DFT results

Calculations on C10H12O8 (space group P-1, triclinic) with HSE06+D3 yield an average volume per atom of 10 Å³ per atom. In the lab, it shows a volume of 9.75 Å³/atom (110 K, diffraction).
With GGA-PBEsol, we obtain for the Mn-Cr-Al compound MnCr4Al (space group F-43m, cubic) a ΔHf of 0.1 eV/atom.
Calculations on B2 ZnY with rev-vdW-DF2 yield an average volume per atom of 22 Å³ per atom. Experimentally, ZnY (Pm-3m) has a volume of 22.56 Å³/atom (diffraction).
With r2SCAN+D3(BJ), we obtain for ordered Ga0.875Al0.125Te0.125Se0.875 (space group P3m1, trigonal) (+1% [1-100] uniaxial strain) a calculated band gap Eg of 1.0 eV.
With SevenNet-0 (machine-learned potential), we obtain for Pb2HgSTe2 (space group I4/mmm, tetragonal) an average volume per atom of 33 Å³ per atom.
With HSE06+D3(BJ), we obtain for LaH2Cl (space group R-3m, rhombohedral) an electron effective mass m* of 1.93 m0.
With HSE, we obtain for CsHgTlCl6 (space group P312) a ΔHf of -1.0 eV/atom.
With SevenNet-0 (machine-learned potential), we obtain for the Sc-Rh-Cu compound Sc5Rh4Cu (space group P4/mmm, tetragonal) an average volume per atom of 17 Å³ per atom.